Calculations on intermetallic CaPt2Zn3 [P6/mmm, No. 191] with PBEsol yield an electrical resistivity at 300 K of 9.3 uOhm cm.
With Boltzmann equation in PET-OMat, on a structure that the potential relaxed and DFT didn't, we obtain for TlPb3Er3Te8 [R-3m] (temperature: 300) an average fractional linewidth Γ/ω at room temperature from the phonon BTE with an ML potential of 16.7 %.
Calculations on MgCoRh2 [Fm-3m] with r2SCAN yield a magnetic moment per atom of 0.95 μ_B/atom.
With HSE06, we obtain for Be(CN)2 [P-43m, No. 215] a calculated direct gap Eg^dir of 8.04 eV.
With r2SCAN+rVV10, for the best-conducting or the mean polarisation, we obtain for BaPbI (barium lead iodide) [P4/nmm, No. 129] a first plasmon energy Ep (best-conducting or mean polarisation) of 2.58 eV.
Calculations on barium disilicide [R-3m, No. 166] with r2SCAN+rVV10 yield an E_form of -0.23 eV per atom. In the lab, BaSi2 (Pnma) shows a formation enthalpy of -140 kJ/mol (powder, Knudsen effusion vapour pressures).
Calculations on intermetallic HfZrIr [Fmmm, No. 69] with r2SCAN+rVV10 yield a volume per atom of 19.9 Å³ per atom.
With r2SCAN, we obtain for SrTaF7 [P21/m] a volumetric mass density of 5.66 g/cm^3, an energy relative to the most stable decomposition products of -102 meV per atom and a cohesive energy of 5.60 eV per atom.
Calculations on Ni5InP (nickel indium phosphide) [P4/mmm, No. 123] with isotropic Eliashberg theory in PBEsol yield a superconducting Tc within the isotropic approximation to Eliashberg theory of 0.0 K.
With r2SCAN+D4, we obtain for MoAsTeSe [P-3m1, No. 164] a smallest principal effective mass of holes of 0.83 m_e, an energy separation to the next band at the valence band maximum of 0.45 eV and an average in-plane hole effective mass of 0.83 m_e.
Calculations on LaCl2 [I4/mmm] with r2SCAN yield an E_form of -2.44 eV per atom.
With r2SCAN+rVV10, we obtain for bromine trifluoride [Cmc21, No. 36] a volumetric mass density of 3.81 g/cm^3, an energy relative to the most stable decomposition products of -32 meV per atom and a cohesive energy of 1.99 eV per atom.
With r2SCAN, we obtain for Heusler Co2TiSi (no spin) a volumetric mass density of 7.04 g/cm^3, a cohesive energy of 5.22 eV per atom and a Fermi-level density of states of 1.32 per eV per atom.
With r2SCAN, we obtain for LiGaGe (lithium gallium germanide) [P63mc, No. 186] a volume per atom of 17.1 Å³ per atom. When it is measured, the volume is 17.07 Å³/atom (diffraction).
With PBEsol, we obtain for Y3Ir3SiP2 [P-62m, No. 189] an electrical resistivity at 300 K of 31.8 uOhm cm.
With r2SCAN, we obtain for YbCoSi3 [I4mm] a calculated bandgap of 0.00 eV.